SnTe (Pnma, #62), +2.4% biaxial strain in the (100) plane, other dimensions held / r²SCAN+rVV10 / strain energy per atom: 8.003 meV/atom / average in-plane normal stress (+ tensile, − compressive): 1.567 GPa
U2PtC2 (I4/mmm, #139) / DFT-r2SCAN (remark: doubtful) / single-crystal elastic constant C44: 55.23 GPa / Poisson's ratio (Voigt–Reuss–Hill average): 0.307 / longitudinal sound velocity vl (polycrystalline): 4.133 km s⁻¹ / vt (polycrystal): 2.181 km s⁻¹ / Debye characteristic temperature from elastic data: 288.7 K
Mn3ZnC2 (P63/mmc, #194), spins alternating (11-20) planes / AM05 (remark: doubtful: it includes the strain energy of another functional's geometry) / energy difference ΔE with respect to the ferromagnetically initialised state: 104.9 meV per Mn atom
C20H12I2N4O4 (Cc, #9) / HSE06+D3(BJ) (remark: doubtful: the cell isn't fully relaxed) / calculated bandgap: 2.13 eV
In2Ti2O7 (C2/m, #12), -1% biaxial strain in the (001) plane / DFT-HSE06 / average volume per atom: 13.5 A^3/atom
Al4BNP4 (R3m, #160) / MACE-MPA-0 (machine-learned potential) / average volume per atom: 16.7 A^3/atom
C32H22CuN8O4S4 (P1, #1), at 2 GPa / PBEsol+DMFT / largest long-lived d-shell local moment in the paramagnetic state: 0.082 Bohr magnetons / maximum short-time (τ = 0) d-shell moment: 0.373 Bohr magnetons / m*/m_band: 1.031
C2H6Cl5TaTe (Cmc21, #36), at 4 GPa / r²SCAN+D3(BJ) / unit-cell edge length a: 7.690 Å / lattice parameter b: 11.24 Å / lattice parameter c: 10.13 Å / calculated density: 3.911 g/cm3 / average nearest-neighbor distance: 1.642 Å / shortest H–neighbor distance in the first coordination shell: 1.083 Å [measured: C2H6Cl5TaTe (Cmc21): a = 8.023, b = 11.998, c = 10.752 Å (100 K, diffraction, on the paper's own axes)]
Rb2VF4 (I4/mmm), spins parallel / PBEsol+U / calculated bandgap: 1.90 eV
Fe2AgMg3 (P4/mmm, #123) / DFT-HSE06 (remark: doubtful) / lowest zone-center optical phonon frequency (negative if imaginary): -125.2 cm⁻¹
Cu8Ga (I4/mmm, #139) / GFN1-xTB (tight binding) / polycrystalline shear modulus in the Voigt-Reuss-Hill approximation: 8.11 GPa / Young's modulus E in the Hill approximation: 23.28 GPa / single-crystal elastic constant C11: 66.50 GPa / single-crystal elastic constant C12: 54.25 GPa / single-crystal elastic constant C13: 59.31 GPa / single-crystal elastic constant C33: 68.85 GPa
ZnGa3 (P4/mmm, #123) / r²SCAN+D3(BJ) / DOS near EF (about ±0.2 eV): 0.368 states/eV per atom / mean carrier speed at the Fermi energy: 12.77 10⁵ m/s